Simulation summary

RhMn3Te8, neutral Rh-on-Mn antisite in a sheet, 36-atom cell by HSE06 hybrid DFT -> work function 4.88 eV
Hf5ZrC4N2 (P3m1), neutral carbon vacancy (site 3 of 4), 48-atom cell, from the pure elements by HSE06 hybrid DFT (remark: doubtful: it includes the strain energy of another functional's geometry) -> formation energy 1.84 eV
Ti2PdSi2 (P4/mbm), (100) slab, 6.2 Å film by r2SCAN meta-GGA -> calculated band gap 0.00 eV
TiRhPtZn (I-4m2), manganese on the rhodium site, 20% Mn by r2SCAN+rVV10 -> density of states within about 0.4 eV of the Fermi level 0.406 states/eV per atom, spin polarisation near the Fermi level -10.38 %, net spin moment of the cell 3.109 μB, largest spin moment on one atom 3.762 μB
YTaN2O (Pmc21), (010) slab, 6.1 Å film by AM05 -> calculated band gap 1.50 eV [expt.: bulk YTaN2O (alloy, Pnma): band gap = 2.1 eV (diffuse reflectance)]
Hf4Ta2Al3C3 (C2/c), neutral Al vacancy (8-fold site), 24-atom cell by HSE12 -> density of states within about 0.4 eV of the Fermi level 0.340 states/eV per atom
V2Te3 (C2/m), 2D sheet, 1 layer by r2SCAN+D3(BJ) -> density of states within about 0.2 eV of the Fermi level 0.514 states/eV per atom
Mg5Pd6Sn (P2/m) by r2SCAN meta-GGA -> formation energy -0.71 eV/atom
Co2NiSi3, (11-20)-cut slab, about 8 Å thick ({110} on the underlying cubic axes), with Pd for the outermost Co by r2SCAN meta-GGA -> work function 4.77 eV
Au2In (I4/mmm), Ni substituting for Au, 1 in 18 by HSE06 hybrid DFT -> substitution energy 0.46 eV
magnesium orthovanadate (Mg3V2O8) (Cmce), sodium on the vanadium site, 1 in 4 by DFT (PBEsol) -> lattice constant a 6.190 Å, lattice constant b 11.60 Å, lattice constant c 8.531 Å, mean distance from the doped site to its 4 nearest neighbours 2.180 Å, change in volume per atom 6.875 %
CoPdNi (C2/m), (100) slab, 10.6 Å film by DFT (PBEsol) -> work function 4.88 eV
Hf3ZrC4 (Pm-3m), neutral antisite zirconium on the hafnium sublattice, 64-atom cell, from the pure elements by HSE06 hybrid DFT (remark: doubtful: it includes the strain energy of another functional's geometry) -> formation energy 0.10 eV
MgCdTe2 (Cm), (010) slab, 4.6 Å film by BLYP -> electron affinity 2.67 eV
Ba2CoN2 (C2/m) by MACE-MPA-0 (machine-learned potential) -> formation energy -0.42 eV/atom
FeCo4Pd6Cu (Pmm2) by MACE-MPA-0 (machine-learned potential) -> shear modulus (Hill average) 78.92 GPa, Young's modulus (Hill average) 205.5 GPa, highest zone-centre vibration of the computed cell 235.2 cm⁻¹, Poisson's ratio (Hill average) 0.302, longitudinal speed of sound in a polycrystal 5.247 km/s, transverse speed of sound in a polycrystal 2.795 km/s
BaCoGa6 (P4/mmm) by DFT-LDA -> density of states within about 0.4 eV of the Fermi level 0.515 states/eV per atom
ZrNi2Sn (P63/mmc) by DFT (PBEsol) -> volume 15.6 Å³/atom [expt.: ZrNi2Sn (Fm-3m): volume = 15.45 Å³/atom (diffraction)]
Hf2Zr2C (C2/m) by HSE06 hybrid DFT -> volume 19.3 Å³/atom
Zr2TiAl3 (P63/mmc), neutral antisite aluminum on the titanium sublattice, 36-atom cell by r2SCAN+SOC -> density of states within about 0.4 eV of the Fermi level 0.727 states/eV per atom
Sn3Ge3Si (Cm) by HSE12 -> density of states within about 0.4 eV of the Fermi level 0.017 states/eV per atom
FePd3 (C2/m), silver on the palladium site (site 3 of 3), 1 in 24 by r2SCAN meta-GGA -> substitution energy 0.42 eV
hafnium triselenide (HfSe3) (P21/m) by rev-vdW-DF2 -> calculated widest gap near the Fermi level 0.292 eV, calculated gap between filled and empty levels 0.292 eV [expt.: optical gap = 1.02 eV (ZrSe3 type, diffuse reflectance spectroscopy)]
V3C2 (Cmcm), (010) slab, 9.3 Å film by DFT (PBEsol) -> surface energy 4.12 J/m2
Ca2CrNbO6 (P21/c), (010) surface, 8.2 Å film by HSE06 hybrid DFT (remark: not the ground state) -> electron affinity 3.02 eV
Ga2AlAsTe3 (Cm) by r2SCAN meta-GGA -> electron effective mass 0.13 m_e
SrPtAuAl5 (Imm2) by DFT (PBEsol) -> volume 19.0 Å³/atom
V5W4Ru, (101)-cut slab, about 9 Å thick ({510} on the underlying cubic axes), with Ta for the outermost V by HISS -> calculated band gap 0.00 eV
Na3HgF6 (R3), neutral Na vacancy (site 2 of 3), 30-atom cell by r2SCAN+D4 (remark: doubtful: the average over energy may be far from the value at the Fermi level itself, and can even change the other way) -> density of states within about 0.4 eV of the Fermi level 0.571 states/eV per atom
Rb2KPdF6 (I4/m), neutral rubidium vacancy, 30-atom cell by PBEsol+DMFT -> largest lasting moment of a d shell in the paramagnet 1.705 μB, largest instantaneous moment of a d shell 1.775 μB
Zr2TiGa2 (C2/m), Sc substituting for Ti, 1 in 7 by r2SCAN meta-GGA -> lattice constant a 6.995 Å, lattice constant b 8.383 Å, lattice constant c 3.962 Å, mean distance from the doped site to its 4 nearest neighbours 2.622 Å, change in volume per atom 0.960 %
InAl3N4 (Cmmm), cadmium on the indium site, 1 in 4 by DFT (PBEsol) (remark: doubtful) -> net spin moment of the cell 0.235 μB, largest spin moment on one atom 0.025 μB